First-principles data

Y5Al3C4 (C2/m), (001) surface | r2SCAN | surface energy: 1.15 J/m2
perovskite MnYO3 | HSE06 | calculated band gap: 2.72 eV; vs experimental value: MnYO3 (P63cm): optical gap 1.35 eV (powder, absorption edge)
SnMgAg2S4 (P-4) | r2SCAN | energy of formation: -0.55 eV/atom
pilsenite (Bi4Te3) (R-3m), (10-17) surface plane | r2SCAN+D4 | work function: 4.12 eV